Relaxed structures from a DFT study of interstitial C in In2O3 (Ia-3)

They can include metastable forms, forms that only their symmetry keeps from distorting, and reference structures, such as a clean host or a free molecule. Many lattices were held, and may come from another functional.

A supercell with the defect (1 C, 32 In and 48 O atoms, charge +4), relaxed in r2SCAN:
81
Lattice="0 0 -10.1756 0 10.1756 0 10.1756 0 0" pbc="T T T"
In 2.606 2.885 -10.172
In 2.586 7.993 -10.173
In 10.174 10.114 -10.162
In 5.12 10.154 -10.163
In 10.148 5.142 -10.141
In 7.594 7.311 -10.144
O 1.403 6.491 -9.273
O 3.672 1.342 -9.216
O 6.514 3.754 -9.23
O 8.741 8.832 -9.197
O 9.204 1.434 -8.895
O 6.442 0.965 -8.751
O 3.771 4.119 -8.788
O 6.044 6.512 -8.835
O 4.121 8.747 -8.824
O 8.831 6.055 -8.718
O 1.34 9.23 -8.719
O 1.038 3.734 -8.644
In 5.113 2.541 -8.036
In 10.17 7.651 -8.027
In 2.334 5.282 -7.817
In 7.255 5.097 -7.658
In 7.948 10.138 -7.662
In 2.907 10.168 -7.655
In 10.098 2.515 -7.365
In 5.102 7.636 -7.295
O 1.405 1.109 -6.459
O 4.241 1.351 -6.498
O 6.013 3.679 -6.472
O 8.823 4.111 -6.461
O 3.757 6.06 -6.506
O 1.051 6.501 -6.519
O 6.438 9.194 -6.516
O 9.202 8.673 -6.441
O 8.784 1.326 -6.073
O 6.538 6.426 -6.058
O 3.643 8.832 -6.056
O 1.019 3.539 -5.271
In 9.978 5.457 -5.26
In 2.837 2.148 -5.197
In 7.485 2.801 -5.225
In 0.009 10.078 -5.206
In 5.132 5.124 -5.074
In 2.571 7.313 -5.062
In 7.585 8.001 -5.077
In 5.096 10.103 -5.074
C 0.379 2.954 -4.321
O 3.704 3.748 -4.18
O 6.47 1.321 -4.13
O 1.436 8.962 -4.102
O 8.654 6.443 -4.035
O 0.829 1.851 -3.819
O 9.5 3.485 -3.81
O 3.688 0.968 -3.659
O 6.587 4.07 -3.696
O 1.273 6.12 -3.712
O 4.102 6.496 -3.737
O 6.054 8.732 -3.728
O 8.854 9.235 -3.695
In 5.114 2.554 -2.872
In 10.154 7.682 -2.837
In 2.841 5.111 -2.555
In 7.891 5.176 -2.463
In 2.298 10.098 -2.477
In 7.283 10.159 -2.546
In 5.08 7.624 -2.192
In 10.14 2.512 -1.785
O 8.824 0.934 -1.394
O 6.056 1.416 -1.359
O 4.092 3.681 -1.401
O 6.379 6.087 -1.408
O 3.8 9.183 -1.401
O 1.32 4.116 -1.333
O 9.174 6.542 -1.318
O 1.003 8.75 -1.331
O 1.489 1.298 -1
O 8.683 3.793 -0.987
O 3.624 6.419 -0.981
O 6.533 8.838 -0.977
In 7.564 2.186 -0.004
In 5.079 5.099 -0.029

A supercell with the defect (1 C, 64 In and 96 O atoms, charge +4), relaxed in r2SCAN:
161
Lattice="-10.1756 -10.1756 0 -10.1756 0 -10.1756 0 -10.1756 -10.1756" pbc="T T T"
O -11.625 -11.529 -19.367
O -14.306 -13.831 -19.026
O -16.611 -16.214 -18.939
In -13.107 -15.25 -17.847
In -12.367 -10.181 -17.795
In -15.268 -12.727 -17.474
In -10.168 -7.628 -17.464
O -16.596 -14.278 -16.679
O -13.913 -11.167 -16.7
O -8.832 -9.195 -16.685
O -16.23 -18.92 -16.606
O -14.336 -16.661 -16.644
O -11.122 -11.663 -16.578
O -18.912 -16.588 -16.235
O -13.812 -13.926 -16.234
O -11.605 -8.853 -16.239
In -12.87 -17.531 -15.394
In -10.377 -14.898 -15.438
In -17.797 -13.049 -15.251
In -12.75 -12.343 -15.257
In -15.223 -10.231 -15.253
In -10.163 -10.172 -15.256
In -5.116 -10.188 -15.256
In -7.62 -7.955 -15.259
In -15.252 -15.231 -15.249
O -13.846 -19.024 -14.304
O -16.638 -16.588 -14.279
O -8.748 -11.526 -14.279
O -13.868 -8.836 -14.287
O -11.706 -13.928 -14.212
O -10.876 -16.893 -13.983
O -13.766 -16.271 -13.868
O -8.918 -14.297 -13.91
O -16.222 -13.823 -13.902
O -14.289 -11.604 -13.896
O -9.194 -8.741 -13.912
O -11.141 -6.496 -13.91
O -18.995 -14.232 -13.814
O -11.52 -11.16 -13.836
O -6.428 -9.191 -13.834
In -15.257 -17.813 -13.056
In -10.172 -12.684 -13.02
In -17.463 -15.25 -12.697
In -13.054 -10.171 -12.705
In -7.966 -10.158 -12.713
In -2.899 -10.195 -12.729
In -12.378 -5.081 -12.72
In -12.457 -15.182 -12.631
In -15.255 -12.717 -12.356
In -5.103 -12.728 -12.382
In -10.171 -7.625 -12.375
In -10.213 -17.838 -11.939
O -11.524 -19.427 -11.557
O -8.868 -16.226 -11.594
O -13.953 -14.257 -11.563
O -16.553 -11.165 -11.567
O -6.43 -11.147 -11.607
O -11.522 -9.19 -11.606
O -11.157 -13.824 -11.501
O -19.359 -11.611 -11.519
O -9.193 -11.591 -11.499
O -4.101 -8.758 -11.532
O -14.31 -8.748 -11.515
O -6.036 -6.508 -11.522
O -8.818 -6.055 -11.528
O -11.165 -3.646 -11.506
O -11.683 -16.566 -11.165
O -6.554 -13.927 -11.177
O -3.659 -11.523 -11.161
O -16.687 -13.924 -11.122
O -13.821 -11.507 -11.132
O -8.754 -8.817 -11.125
O -11.589 -6.425 -11.131
In -7.594 -17.446 -10.162
In -15.247 -15.264 -10.171
In -5.11 -15.25 -10.205
In -17.77 -12.363 -10.166
In -7.624 -12.37 -10.176
In -10.179 -10.173 -10.19
In -5.084 -10.194 -10.189
In -12.744 -7.96 -10.202
In -7.602 -7.304 -10.178
In -10.202 -5.085 -10.174
In -12.744 -2.892 -10.186
In -10.169 -15.203 -10.137
In -12.733 -13.034 -10.13
In -15.237 -10.175 -10.145
In -2.591 -8.006 -10.145
In -10.176 -0.064 -10.141
O -8.784 -3.705 -9.287
O -8.733 -13.902 -9.182
O -11.587 -11.51 -9.206
O -16.701 -8.836 -9.214
O -6.491 -8.827 -9.201
O -13.861 -6.426 -9.224
O -3.638 -6.426 -9.204
O -9.212 -16.693 -8.864
O -11.178 -8.754 -8.855
O -0.949 -8.745 -8.858
O -14.291 -13.843 -8.812
O -16.229 -11.594 -8.813
O -6.058 -11.611 -8.839
O -3.735 -9.235 -8.752
O -6.399 -6.073 -8.769
O -11.519 -14.277 -8.735
O -8.845 -11.112 -8.718
O -13.922 -9.181 -8.739
O -11.516 -4.135 -8.726
O -8.821 -0.982 -8.743
O -9.131 -6.45 -8.613
In -10.158 -12.72 -7.978
In -15.296 -7.627 -7.996
In -5.03 -7.637 -8.003
In -10.199 -2.523 -8.017
In -7.844 -4.899 -7.83
In -12.412 -10.208 -7.671
In -7.265 -10.194 -7.665
In -7.964 -15.253 -7.615
In -17.466 -10.164 -7.617
In -2.874 -5.088 -7.614
In -10.261 -7.662 -7.359
In -5.066 -2.528 -7.28
O -11.177 -11.618 -6.467
O -13.917 -11.135 -6.501
O -8.772 -9.079 -6.459
O -5.941 -8.829 -6.493
O -11.538 -6.053 -6.467
O -1.334 -6.066 -6.504
O -6.427 -4.122 -6.513
O -9.132 -3.697 -6.537
O -9.196 -13.805 -6.406
O -4.116 -6.521 -6.431
O -3.662 -3.74 -6.054
O -6.516 -1.354 -6.06
O -6.526 -11.505 -6.048
O -11.558 -8.822 -6.049
O -9.192 -6.663 -5.279
In -10.179 -10.275 -5.203
In -7.355 -8.053 -5.193
In -10.17 -15.249 -5.081
In -12.737 -12.382 -5.076
In -2.535 -7.299 -5.084
In -5.055 -5.08 -5.086
In -7.611 -2.872 -5.069
C -9.821 -7.242 -4.32
O -6.532 -6.439 -4.197
O -8.738 -11.38 -4.11
O -1.419 -3.721 -4.108
O -9.359 -8.338 -3.813
O -11.493 -11.1 -3.688
O -6.49 -9.218 -3.653
O -3.745 -6.066 -3.659
O -6.085 -3.69 -3.749
O -4.122 -1.438 -3.746
In -10.197 -12.706 -2.871
In -5.068 -7.617 -2.873
In -7.336 -5.078 -2.579
In -7.887 -10.268 -2.475
O -6.104 -6.499 -1.395
O -3.762 -4.121 -1.441
O -8.683 -8.886 -1.011

A supercell with the defect (1 C, 32 In and 48 O atoms, charge +4), relaxed in HSE06:
81
Lattice="0 0 -10.1514 0 10.1514 0 10.1514 0 0" pbc="T T T"
In 7.545 2.182 -10.15
In 2.604 2.882 -10.144
In 10.124 5.135 -10.112
In 7.575 7.297 -10.115
In 2.58 7.977 -10.143
In 5.107 10.133 -10.134
In 10.149 10.091 -10.131
O 3.665 1.343 -9.187
O 6.498 3.746 -9.201
O 1.399 6.48 -9.244
O 8.721 8.812 -9.167
O 9.179 1.432 -8.866
O 3.76 4.112 -8.766
O 6.033 6.498 -8.807
O 4.108 8.73 -8.797
O 6.426 0.966 -8.727
O 8.811 6.045 -8.694
O 1.337 9.21 -8.693
O 1.035 3.729 -8.608
In 5.099 2.538 -8.013
In 10.145 7.636 -8.002
In 2.326 5.274 -7.799
In 7.239 5.088 -7.635
In 2.901 10.146 -7.631
In 7.927 10.114 -7.64
In 10.072 2.507 -7.342
In 5.088 7.619 -7.272
O 4.225 1.352 -6.477
O 6.003 3.672 -6.456
O 3.743 6.051 -6.489
O 1.046 6.486 -6.496
O 6.424 9.168 -6.495
O 1.399 1.109 -6.432
O 8.805 4.101 -6.435
O 9.177 8.655 -6.421
O 8.76 1.325 -6.055
O 6.517 6.411 -6.039
O 3.636 8.814 -6.037
In 2.83 2.136 -5.171
In 7.464 2.797 -5.21
O 1.019 3.529 -5.24
In 9.962 5.442 -5.238
In 0.003 10.05 -5.189
In 5.116 5.112 -5.062
In 7.565 7.98 -5.059
In 5.086 10.081 -5.059
In 2.567 7.298 -5.045
C 0.382 2.947 -4.297
O 3.7 3.735 -4.166
O 6.453 1.321 -4.115
O 1.431 8.947 -4.085
O 8.64 6.425 -4.022
O 0.827 1.851 -3.798
O 9.485 3.475 -3.788
O 6.574 4.062 -3.684
O 1.276 6.115 -3.696
O 4.092 6.48 -3.725
O 6.041 8.715 -3.715
O 8.831 9.207 -3.681
O 3.679 0.964 -3.643
In 5.104 2.549 -2.861
In 10.131 7.665 -2.824
In 2.84 5.103 -2.542
In 7.868 5.168 -2.451
In 2.293 10.073 -2.462
In 7.266 10.137 -2.534
In 5.068 7.608 -2.182
In 10.117 2.509 -1.769
O 8.803 0.937 -1.381
O 6.045 1.414 -1.352
O 4.084 3.677 -1.396
O 6.363 6.078 -1.398
O 3.79 9.159 -1.39
O 1.319 4.107 -1.317
O 9.149 6.529 -1.311
O 1.001 8.732 -1.321
O 1.484 1.298 -0.993
O 8.666 3.786 -0.981
O 3.618 6.408 -0.975
O 6.515 8.819 -0.971
In 5.068 5.09 -0.022

A supercell with the defect (1 C, 32 In and 48 O atoms, charge +4), relaxed in PBEsol:
81
Lattice="0 0 -10.1698 0 10.1698 0 10.1698 0 0" pbc="T T T"
In 7.56 2.185 -10.168
In 2.603 2.887 -10.16
In 2.585 7.991 -10.16
In 0 10.111 -10.15
In 10.141 5.136 -10.13
In 7.59 7.307 -10.133
In 5.118 10.15 -10.15
O 1.4 6.488 -9.261
O 3.672 1.343 -9.204
O 6.507 3.754 -9.218
O 8.737 8.829 -9.186
O 9.195 1.431 -8.882
O 3.767 4.117 -8.776
O 6.041 6.508 -8.823
O 4.118 8.747 -8.812
O 6.438 0.967 -8.741
O 8.824 6.056 -8.711
O 1.341 9.223 -8.712
O 1.037 3.734 -8.636
In 5.109 2.542 -8.027
In 10.163 7.649 -8.018
In 2.329 5.281 -7.806
In 7.946 10.135 -7.651
In 7.251 5.096 -7.648
In 2.906 10.164 -7.645
In 10.094 2.514 -7.355
In 5.097 7.633 -7.283
O 4.237 1.351 -6.489
O 6.011 3.681 -6.463
O 8.82 4.109 -6.453
O 3.752 6.06 -6.492
O 1.052 6.504 -6.51
O 6.434 9.189 -6.505
O 1.403 1.11 -6.45
O 9.194 8.675 -6.434
O 8.781 1.329 -6.064
O 6.531 6.425 -6.049
O 3.643 8.829 -6.049
O 1.026 3.543 -5.264
In 9.973 5.455 -5.252
In 2.835 2.146 -5.185
In 7.483 2.804 -5.217
In 0.011 10.075 -5.198
In 5.129 5.122 -5.065
In 2.57 7.31 -5.053
In 7.581 8 -5.07
In 5.093 10.1 -5.064
C 0.382 2.956 -4.313
O 3.705 3.746 -4.166
O 6.466 1.323 -4.12
O 1.435 8.957 -4.091
O 8.65 6.444 -4.025
O 0.832 1.85 -3.809
O 9.493 3.489 -3.801
O 6.584 4.07 -3.689
O 1.273 6.119 -3.707
O 4.1 6.492 -3.729
O 6.052 8.73 -3.719
O 8.849 9.231 -3.69
O 3.689 0.967 -3.649
In 5.112 2.554 -2.865
In 10.15 7.679 -2.834
In 2.841 5.109 -2.548
In 7.886 5.175 -2.455
In 2.297 10.093 -2.468
In 7.277 10.155 -2.539
In 5.076 7.621 -2.184
In 10.133 2.51 -1.781
O 8.816 0.933 -1.382
O 6.054 1.413 -1.353
O 4.088 3.683 -1.393
O 6.376 6.088 -1.398
O 3.799 9.177 -1.39
O 1.32 4.114 -1.325
O 9.17 6.538 -1.313
O 1.003 8.747 -1.324
O 1.489 1.296 -0.991
O 8.677 3.793 -0.98
O 3.624 6.418 -0.977
O 6.527 8.833 -0.972
In 5.074 5.098 -0.022
